Calculated properties

## Mg30MnNbO32 (P4/mmm)
r2SCAN+U results
magnetisation: 0.038 T

## Y2Zr (I4/mmm, #139)
r2SCAN results
interband ε2 (0.5 eV): 76
interband ε2 (0.75 eV): 66
interband ε2 (1 eV): 39
interband ε2 (1.25 eV): 29
interband ε2 (1.5 eV): 23
interband ε2 (2 eV): 17

## Ca6As2PCl3 (C2/m)
r2SCAN+rVV10 results
volume: 25.8 Å³/atom

## K3YbV2O8 (P-3m1)
r2SCAN results
nearest neighbours (V–O): 1.64 Å
nearest neighbours (Yb–O): 2.21 Å
nearest neighbours (K–O): 2.55 Å

## C5H5CoN5O3 (P-1, #2)
r2SCAN+rVV10 results
volume: 9.5 Å³/atom
lab value: volume = 9.97 Å³/atom (294 K, diffraction)

## Ba2Ni2Ge (R-3m, #166)
r2SCAN+rVV10 results
absorption of a small sphere in water (400 to 700 nm): 25 μm²/μm³
absorption of a small sphere in water (700 to 1350 nm): 8.4 μm²/μm³

## Li2NH (Pnma)
r2SCAN results
nearest neighbours (N–H): 1.03 Å
nearest neighbours (Li–N): 1.96 Å

## CsFe3(SeO3)2F6 (P-3m1, #164)
HSE06 results
calculated band gap: 3.73 eV

## BaCrOsO6 (P312, #149)
r2SCAN results
hole mass (in the ab plane): 0.64 m_e

## Ag12ZnAl3 (P4/mmm, #123)
r2SCAN results
permittivity at 633 nm (ε1): -16
permittivity at 633 nm (ε2): 11

## ordered Ba0.2Sr0.8H2 (R-3m, #166)
r2SCAN shifted to the HSE06 gap results
calculated onset above band gap: 1.60 eV
onset of direct absorption at 10 per μm: 4.40 eV
direct absorption at 589 nm: 0.00 per μm
efficiency of an ideal solar cell 0.5 μm thick by direct absorption: 0.7 %

## CsNS2O4F2 (P21/c, #14)
r2SCAN + spin-orbit coupling results
valence spin splitting: 0.00 meV
valence spin splitting coefficient α: 0.00 eV Å
conduction spin splitting: 0.00 meV
conduction spin splitting coefficient α: 0.00 eV Å

## CoSbSe3 (Pnma, #62)
r2SCAN+rVV10 results
gap slope with pressure: -50.0 meV/GPa
calculated gap slope with log volume: 2.38 eV
calculated least direct gap slope with log volume: 1.76 eV
hydrostatic bulk modulus: 47.6 GPa

## W2Ga2Al7 (C2/m, #12)
r2SCAN results
nearest neighbours (Ga–Al): 2.58 Å
nearest neighbours (W–Al): 2.59 Å

## Sc6HfIn (P4/mmm, #123)
r2SCAN results
mean Bader basin volume (Sc): 17.2 Å³
mean Bader basin volume (Hf): 44.7 Å³
mean Bader basin volume (In): 40.9 Å³

## AgIrF5 (C2/c, #15)
r2SCAN results
volume: 15.7 Å³/atom